Simulation summary

crystal & symmetry & case & theory & remark & result & expt. \\
\hline
GaIn3O8Zn2 & R-3m & - & MACE-MPA-0+D3(BJ) (machine-learned potential) & - & atomic volume 12 Å³ per atom & - \\
MoSe4W & Pmmn & ultrathin sheet, 3-layer & PBE0@PBE & - & calculated energy gap 2.1 eV & Mo0.5W0.5Se2 (monolayer, P63/mmc): optical gap 1.57 eV (monolayer, 300 K, photoluminescence) \\
WSSe & - & Sb substituting for S in a sheet, 1 in 12 & r2SCAN & doubtful & work function 5.2 eV & - \\
MoSi4W (100) & C2/m & slab thickness = 15.6 Å & PBEsol & - & work function 4.5 eV & - \\